First-principles data

V [Im-3m] was studied in vdW-DF2, where its bulk modulus equals 168 GPa. In experiments on it, the bulk modulus is 158 GPa.

β-GaN was studied in RPBE, where its volume equals 12.0 Å³ per atom. In experiments on GaN (P63mc), the volume is 11.52 Å³/atom (diffraction).

γ-CuBr [F-43m] (on the r2SCAN structure) was studied in PBEsol (remark: on the structure from r²SCAN), where its electronic permittivity equals 6.81. Experiment gives CuBr (F-43m) an electronic permittivity of 4.4 (optical dielectric constant).

Nb2Rb3AsSe11 [Cc] (after r2SCAN+rVV10 structural relaxation) was studied in r²SCAN+rVV10 with independent particles and HSE06's gap, where absorption reaches 1 per μm (remark: by direct transitions alone, 0.07 eV above the indirect gap), where its calculated optical gap equals 2.02 eV.

RbClO3 [R3m] was studied in PBE0 (remark: the highest of several in any direction), where its LO phonon at Γ equals 1073 cm⁻¹.

Within vdW-DF2, CaCu5-type Ni5La is found to have an elastic constant C33 of 205 GPa, an elastic constant C44 of 46.2 GPa and an elastic constant C66 of 34.5 GPa. In the lab, it shows a C33 of 230 GPa (hexagonal) and a C44 of 59.9 GPa (hexagonal).

Within r²SCAN+D3, zinc-blende InAs [F-43m] is found to have an isotropic shear modulus of 29.0 GPa, an isotropic Young's modulus of 75.0 GPa, an isotropic Poisson's ratio of 0.291, an elastic constant C11 of 84.7 GPa, an elastic constant C12 of 47.4 GPa and an elastic constant C13 of 47.4 GPa. When InAs (F-43m) is measured, the shear modulus is 28 GPa, the Young's modulus is 74 GPa, the Poisson's ratio is 0.3, the C11 is 84.4 GPa (cubic) and the C12 is 45.3 GPa (single crystal, 300 K).

Within r2SCAN, Nb2NiO6 [Pbcn] is found to have a cohesive energy of 6.39 eV per atom.

In3Ru [P42/mnm] was studied in vdW-DF3-opt2, where its longitudinal speed of sound equals 4.36 km/s, its transverse speed of sound equals 2.47 km/s and its Debye temperature equals 288 K. Experiment gives it a Debye temperature of 258 K (single crystal, calorimetric, specific heat).

Within MS2, UB4 [P4/mbm] (remark: in its own antiferromagnetic order) is found to have a magnetic moment of 0.00 μB per atom.

Within r²SCAN+D3, B33 NiZr [Cmcm] is found to have a formation energy of -0.46 eV per atom. As measured, NiZr (Cmcm) has a formation enthalpy of -101 kJ/mol (give or take 0.016, by direct synthesis calorimetry).

RuO2 [P42/mnm] was studied in r²SCAN+D4 (remark: in its own antiferromagnetic order), where its magnetic moment equals 0.00 μB per atom.

Within BLYP, ScSmO3 [Pnma] (remark: 4f levels left out) is found to have a calculated least direct gap of 4.35 eV. When ScSmO3 (Pnma) is measured, the band gap is 5.55 eV (film, ellipsometry).

Within PBE0, Pb4V2O21Se6 [Fdd2] is found to have a volume of 16.1 Å³ per atom. Experiment gives it a volume of 15.07 Å³/atom (296 K, diffraction).

Within r²SCAN+D3, C15 LaRu2 [Fd-3m] is found to have a formation energy of -0.10 eV per atom.

MoBr3 [Pmmn] was studied in r²SCAN+D4, where its spin moment of Mo equals 1.89 μB.

Within r²SCAN+D3, zinc-blende AgI is found to have a static dielectric constant of 6.4. Measurements on it find a static permittivity of 10 (sphalerite).

Within r²SCAN+rVV10, VOCl [Pmmn] is found to have a spin moment of V of 1.48 μB. When it is measured, the ordered moment is 1.3 μB (for V, 2 K, neutron powder diffraction).

Sn3MgCs2Se8 [P212121] was studied in MS2, where its lattice constant a equals 8.019 Å, its lattice constant b equals 13.244 Å and its lattice constant c equals 18.636 Å. Experimentally, it has a = 7.905, b = 12.766, c = 18.474 Å (293 K, diffraction, on the paper's own axes).

Li2SiO3 [Cmc21] was studied in HSE06+D3, where its calculated band gap equals 7.41 eV.

VCu2RbS4 [Ama2] (geometry: r2SCAN) was studied in HSE06, where its calculated least direct gap equals 2.22 eV. When it is measured, the band gap is 1.45 eV (optical measurement).

1T-SnSe2 [P-3m1] was studied in MS2, where its lattice constant a equals 3.841 Å and its lattice constant c equals 6.610 Å. Experimentally, SnSe2 (P-3m1) has a = 3.81, c = 6.14 Å (single crystal).

Within HSE06+D3, 2D layered perovskite Cs3Sb2I9 is found to have a calculated band gap of 1.76 eV. Experimentally, it has a band gap of 2.05 eV (layered perovskite).

α-Al2SrO4 (geometry: r2SCAN) was studied in G₀W₀@r²SCAN, where its calculated least direct gap equals 7.41 eV. When it is measured, the optical gap is 6.5 eV (onset of fundamental absorption in VUV spectra).